Calculated properties

compound	symmetry	case	method	result	lab value
potassium sodium manganese sulfide (KNaMnS6)	R3, no. 146	-	r²SCAN	V/N 21 Å^3/atom	-
PuNbO4	C2/c	-	r²SCAN	maximum atomic magnetic moment μ_max 4.41 Bohr magnetons; magnetization 0.00 T; ferromagnetic stabilization energy relative to the lowest competing magnetic order -2 meV per magnetic atom	-
rubidium manganese selenide (Rb4MnSe3)	P6_3/mmc, no. 194	-	r²SCAN	calculated density 2.95 g/cm³; energy relative to competing phases 141 meV atom⁻¹; atomization energy per atom 2.87 eV atom⁻¹	-
cobalt sulfide (CoS)	F-43m, no. 216	non-spin-polarized	r²SCAN	V/N 15 Å^3/atom	CoS (P63/mmc): volume 12.66 Å³/atom (diffraction)